According to HSE06 hybrid DFT, monoclinic ordered CuGaSe0.5Te1.5 (C2) (-3.6% biaxial strain in the (001) plane) has a calculated band gap of 1.37 eV.

At the HSE06 hybrid DFT level, rhombohedral CsIO3 (cesium iodate) (R3m) shows a calculated band gap of 4.55 eV. As measured, CsIO3 (R3m) has a band gap of 4.2 eV (powder).